Simulation summary

Sr5Ta4O15 [P-3m1, no. 164]; DD-RSH-CAM with spin-orbit coupling; calculated band gap: 5.55 eV [experimental value: band gap = 4.51 eV (powder, optical absorption)]
Ti9SbS16 [P-3m1, no. 164]; r²SCAN; calculated band gap: 0.00 eV
CdZn7P16 [C2, no. 5]; r²SCAN; mass density: 3.67 g/cm^3; formation energy with respect to competing phases: 4 meV atom⁻¹; atomization energy per atom: 3.04 eV per atom
Ta3Co2Pd2 [I4/mmm], (001) surface; r²SCAN; work function φ: 4.88 eV
BaAg3Sb2 [C2/m, no. 12]; r²SCAN+rVV10; average volume per atom: 25.6 Å³/atom
V5ReSi2 [P42/nnm, no. 134]; r²SCAN; formation energy from the elements: -0.59 eV per atom
BaPd3O4 [Pm-3n, no. 223], elements: metals; r²SCAN; minimum anti-site pair energy: 2.90 eV
W2Mo3Si3 [I4/m]; r²SCAN; average volume per atom: 14.2 Å³/atom
AgSnF6 [P-1]; r²SCAN; average volume per atom: 14.5 Å³/atom [experimental value: volume = 14.73 Å³/atom (diffraction)]
Li2CaHf2N4 [R-3m, no. 166]; r²SCAN+rVV10; mass density: 7.71 g/cm^3; formation energy with respect to competing phases: 0 meV atom⁻¹; atomization energy per atom: 5.86 eV per atom
CsBa4Ge5 [Cmcm, no. 63]; r²SCAN+rVV10; formation energy from the elements: -0.63 eV per atom
Hg5Cd31Te28Se8 [P-4m2, no. 115]; r²SCAN+rVV10; formation energy from the elements: -0.47 eV per atom